| Formula | Space group | Functional | G [GPa] | E [GPa] | measured |
|---|---|---|---|---|---|
| fcc Au | - | DFT-r2SCAN | 18 | 52 | shear modulus 27.6 GPa, Young's modulus 78 GPa (isotropic) |
| Zr13N15 | C2/m | DFT-r2SCAN | 115 | 287 | - |
| ordered In0.625Ga0.375N | P-4 | DFT-r2SCAN | 72 | 187 | - |
| PtSiS | Pbca | r2SCAN+rVV10 | 84 | 213 | - |